Within HSE06@PBE, trigonal KAgF2 (P-3m1, #164) is found to have a computed smallest direct gap of 3.865 eV.
cubic CdSc2O4 (Fd-3m, #227) was studied in TPSS, where its computed smallest direct gap equals 2.995 eV.
Within DFT-PBEsol, La3Al (Pm-3m) (on the lattice of La3Sn) is found to have a mean distance to the nearest neighbour of 3.496 Å and a mean distance from the Al site to its 12 nearest neighbours of 3.496 Å.
rhombohedral lead(II) titanate (R3m, #160) was studied in DFT-PBE, where its computed smallest direct gap equals 2.477 eV.
Sn4S5Se3 (P3m1) (+2% biaxial strain in the (0001) plane) was studied in PBE+D3(BJ), where its strain normal to the (0001) plane equals -1.760 %.
Within GW (G0W0 from PBEsol), KF (Fm-3m) is found to have a computed smallest direct gap of 9.879 eV. As measured, it has a band gap of 10.8 eV.
BaSrHf2O6 (P4/mmm) (-1.6% biaxial strain in the (110) plane) was studied in DFT-PBEsol, where its volume equals 14 Å³ per atom.
Within rev-vdW-DF2, trigonal WTi3Se2Te6 (P3m1, #156) is found to have a formation energy of -0.6 eV per atom.
Within DFT-PBE, trigonal TlAu3O2 (P-3m1, #164) is found to have a hole mass (harmonic mean over directions) of 0.726 m_e, an elastic constant C11 of 30.17 GPa, an elastic constant C12 of 22.61 GPa, an elastic constant C13 of 10.56 GPa and an elastic constant C33 of 13.94 GPa.
SnSi7C8 (P3m1) (-3% uniaxial strain along [0001]) was studied in MACE-MPA-0+D3(BJ) (machine-learned potential), where its energy relative to the unstrained cell equals 16.30 meV/atom and its uniaxial stress, positive in tension equals -16.20 GPa.
Within AM05+U, cubic Sc2MnS4 (Fd-3m, #227) (under uniaxial strain of +1.6% in the [001] direction) is found to have a net magnetic moment of 0.7 μB per atom.
Within DFT (LDA), hexagonal ordered Mg0.5Zn0.5O (P-6m2, #187) is found to have a computed smallest direct gap of 1.852 eV. Experimentally, Mg0.5Zn0.5O (alloy, P63mc) has a band gap of 4.5 eV (film).
Within DFT-r2SCAN, GaScBN3 (P3m1) (on the lattice of GaAlBN3) is found to have a mean electron effective mass of 0.86 electron masses.
Within DFT-PBEsol, Pb2SSe (R3m) is found to have a hole mass (harmonic mean over directions) of 0.542 m_e.
Within SevenNet-0 (machine-learned potential), rhombohedral In4PAsSb2 (R3m, #160) is found to have a formation energy of -0.1 eV per atom.
Within SCAN, orthorhombic Au3TaS2Te2 (Cmm2, #35) is found to have a mean electron effective mass of 0.24 electron masses.